Calculated properties

HSE06 predicts that Ca₂₅NiS₂₄ (space group Immm) has a theoretical E_gap of 1.31 eV.

r2SCAN+rVV10 gives Ca₂NiCl₂ (space group P-3m1) a formation energy from the elements of -1.40 eV per atom.

As measured, Co2MnSi (Fm-3m) has a formation enthalpy of -169.6 kJ/mol (powder, 298 K, high-temperature direct synthesis calorimetry). r²SCAN gives full-Heusler Co₂MnSi a formation energy from the elements of -0.49 eV per atom.

r²SCAN gives a H interstitial in PtAlSi (space group P4₂/mmc) an E_bind (single H interstitial) of -0.85 eV, a relaxation volume of one H interstitial of 3.5 Å3 and a change in total magnetization of the cell upon insertion of one H atom of 0.00 μ_B.

r²SCAN gives Nd₃Si₆N₁₁ (space group P-42₁m) (remark: 4f moments left out) a net magnetic moment μ of 0.00 μB/atom.

r²SCAN predicts that Y₄Hf₅N₁₀ (space group P2/m) has a shear modulus μ of 124 GPa and an E-modulus of 307 GPa.

r²SCAN gives a neutral O vacancy in Y4AlO6(AsO4) (space group Cc) a net magnetic moment of the vacancy supercell relative to the pristine supercell of 0.00 μ_B.

r2SCAN+rVV10 gives Nd₁₁As₁₂Se₁₁ (space group C2/m) (remark: 4f moments left out) a net magnetic moment μ of 0.00 μB/atom.

r²SCAN predicts that Na₂BiNbO₆ (space group R-3) has a compression modulus of 77 GPa.

PBEsol gives TaPd₄PtAu₂Bi (space group Amm2) a cell volume per atom of 17.7 Å³/atom.

r²SCAN gives HfWC₂ (space group P6₃/mmc) a ρ of 14.35 g/cm^3, a decomposition energy ΔEd (compound minus competing phases) of 18 meV per atom, a cohesive energy of 8.00 eV per atom and a density of states at the Fermi energy of 0.03 per eV per atom.

r²SCAN predicts that ScInAl₂O₆ (space group R3) has a theoretical E_gap of 4.19 eV.

r2SCAN+rVV10 predicts that HgTe₇ (space group P3₁21) has a shear modulus μ of 15 GPa and an E-modulus of 38 GPa.

r²SCAN gives a VW₄Ge₂Si(112) slab (space group I4/mcm) a vacuum work function of 4.35 eV.

HSE06 predicts that MgSi₂O₅ (space group Pbam) has a theoretical E_gap of 6.79 eV.

r²SCAN gives a Re₃TcGa₂Al₂Si₄(110) slab (space group P4mm) a surface energy of 2.22 J/m^2.

r2SCAN+U ΔSCF, scaled to measurement predicts that Ba₂Ca₃Si₂N₆ (space group C2/c) has an estimated lowest 4f→5d absorption energy of Ce³⁺ of 1.66 eV.

r²SCAN predicts that Th₂GeC (space group R-3m) has a formation energy from the elements of -0.55 eV per atom.

r2SCAN+U+rVV10 predicts that a CuPd(NO₃)₄(100) slab (space group P2₁) has an ionization potential (IP) of 6.79 eV.

r²SCAN predicts that a FeCoB(112) slab (space group P4/mbm) has a surface energy of 2.61 J/m^2.

Measurements on Fe2O3 (R-3c) find an ordered moment of 5 μB (α, corundum, for Fe, approximate, neutron diffraction) and a saturation magnetisation of 0.003 T (α, 298 K, canted antiferromagnet, weak moment). HSE06 gives hematite (iron(III) oxide) a largest atom-resolved magnetic moment of 3.93 μ_B, a saturation magnetisation μ_0M_s of 0.00 T and an energy of the lowest non-ferromagnetic order relative to the ferromagnetic state of -245 meV per magnetic atom.

r²SCAN predicts that LiLa₃Mg₂Ag₃As₆ (space group P31m) has a cell volume per atom of 23.6 Å³/atom.

r²SCAN gives monoclinic yttrium oxyhydroxide a formation energy from the elements of -2.87 eV per atom.

r²SCAN predicts that ordered MgSe₀.₅S₀.₅ (space group P6₃/mmc) has a formation energy from the elements of -1.55 eV per atom.

HSE06 gives Tl₂SrTe₂ (space group P-3m1) a theoretical E_gap of 1.31 eV.

an optimally tuned hybrid (PBE-based, with a spin-orbit correction) gives Mg₂SnSiN₄ (space group Pc) a theoretical energy difference ΔEg between the smallest direct and fundamental band gaps using the optimally tuned (OT) hybrid of 0.19 eV.

HSE06 predicts that Ag4PbMg13In2Te20 (space group I-4) has a theoretical E_gap of 0.94 eV.

the study of doping limits (r2SCAN+rVV10, against HSE06's band edges) gives ordered GaSb₀.₇₅As₀.₂₅ (space group Pmn2₁) an E_pin(p-type) − E_VBM of -1.03 eV and a CBM energy minus n-type Fermi-level pinning energy of -0.18 eV.

r²SCAN gives SrHgO₂ (space group R-3m) a formation energy from the elements of -1.85 eV per atom.

HSE06+D3 predicts that KMo₂O₄F₅ (space group C2) has a theoretical E_gap of 5.82 eV.

r²SCAN predicts that CrSi (space group P4/nmm) has a net magnetic moment μ of 0.00 μB/atom.

r²SCAN predicts that a Sn₉Sb₆OSe₂(2-12) slab (space group P1) (remark: perhaps lowered by a distortion) has a surface energy of 0.33 J/m^2.